Calculated properties

crystal, symmetry, case, method, remark, result, observed
HfZrO4, "Pc, no. 7", +1% biaxial strain in the (100) plane, PBE, -, lattice constant a 5.044 Å; unit-cell parameter b 5.347 Å; c 5.156 Å; theoretical density 7.970 g/cm^3; average distance from each atom to its closest neighbor 2.068 Å; minimum first-shell distance around Zr 2.048 Å, -
CdHgZnSe3, "Cm, no. 8", -, PBE, -, E_form -0.50 eV atom⁻¹, -
SnMoS2Se2, -, 2D sheet, optB86b-vdW, doubtful, density of states N(E) averaged over approximately EF ± 0.2 eV 0.383 states/eV per atom, -
V2TaCrC4, "C2/m, no. 12", -, PET-OMat-S (machine-learned potential), -, lowest zone-center optical phonon frequency (negative if imaginary) -70.34 1/cm, -
GeSi3, "P2/m, no. 10", "+2.4% biaxial strain in the (001) plane, other dimensions held", Tersoff (force field), -, lowest zone-center optical phonon frequency (negative if imaginary) 130.3 1/cm, -
CuS, "Pmmn, no. 59", -, rVV10, doubtful: it includes the strain energy of another functional's geometry, E_form 0.00 eV atom⁻¹, "CuS (covellite, P63/mmc): formation enthalpy = -53.1 kJ/mol (298.15 K)"
RbMn3TaO9, "P-6c2, no. 188", -, PBE+U, -, lattice constant a 7.441 Å; c 10.09 Å, -
Se2S, "C2, no. 5", -, PBE+D3(BJ), -, mean atomic volume 23.9 A^3/atom, -
Bi2IBr, "Cm, no. 8", +3% shear strain between [100] and [010], PBE+D3, -, hole effective mass (harmonic mean over directions) 0.538 m0; E_strain 1.991 meV atom⁻¹; shearing stress 0.567 GPa, -
WMoS4, "Pmma, no. 51", -, PBE+D3(BJ), -, lattice constant a 12.12 Å; unit-cell parameter b 3.152 Å; c 5.461 Å; theoretical density 6.497 g/cm^3; average distance from each atom to its closest neighbor 2.402 Å; minimum first-shell distance around S 2.400 Å, -
PbCdSe2, "P4/mmm, no. 123", at 1.5 GPa, PBE, -, mean atomic volume 26.1 A^3/atom, -
Ti4CN3, "Cmmm, no. 65", +1.6% uniaxial strain along [001], PBE, -, lattice constant a 6.014 Å; unit-cell parameter b 8.524 Å; c 3.065 Å; theoretical density 5.189 g/cm^3; average distance from each atom to its closest neighbor 2.126 Å; minimum first-shell distance around C 2.112 Å, -
CaScGaC2, P-4m2, -, PBEsol, -, calculated minimum vertical band gap 0.589 eV, -
PbCd2Te3, "Imm2, no. 44", -, PBE, -, electron band mass 0.27 m0, -
LuDyFe4, "F-43m, no. 216", +1.2% biaxial strain in the (001) plane, MACE-MPA-0 (machine-learned potential), -, mean atomic volume 16.0 A^3/atom, -
matlockite-type SrFBr, "P4/nmm, no. 129", -3% uniaxial strain along [110], GW (G₀W₀@PBE), -, calculated energy band gap 7.44 eV, -
Nb3Mo4, "C2/m, no. 12", -, PBE, -, density of states N(E) averaged over approximately EF ± 0.2 eV 0.540 states/eV per atom, -
Au4AgIn2Sn, "Pmm2, no. 25", -2.25% uniaxial strain along [100], LDA, -, density of states N(E) averaged over approximately EF ± 0.2 eV 0.319 states/eV per atom, -
WMoS2Se2, "P-6m2, no. 187", "+3% biaxial strain in the (0001) plane, other dimensions held", PBEsol, doubtful: the gap is so narrow that the bands may be crossed or inverted, calculated minimum vertical band gap 0.318 eV, "WMoS2Se2 (alloy, P63/mmc): optical gap = 1.74 eV (nanostructure, UV-Vis absorbance)"
NaTiSSe, Pmm2, "+3% biaxial strain in the (001) plane, other dimensions held", LDA, -, net spin moment 0.24 μB per atom, -
InGaAl2O6, "R3, no. 146", -1% uniaxial strain along [0001], PBEsol, -, mean atomic volume 9.7 A^3/atom, -
LaLuAl2O6, "P-3m1, no. 164", -, rVV10, -, calculated energy band gap 3.20 eV, -
HfTaSi, "Pnma, no. 62", -, PBEsol, -, E_form -0.74 eV atom⁻¹, -
HfZrTi2O8, "C222, no. 21", -, B3LYP, -, calculated energy band gap 4.03 eV, -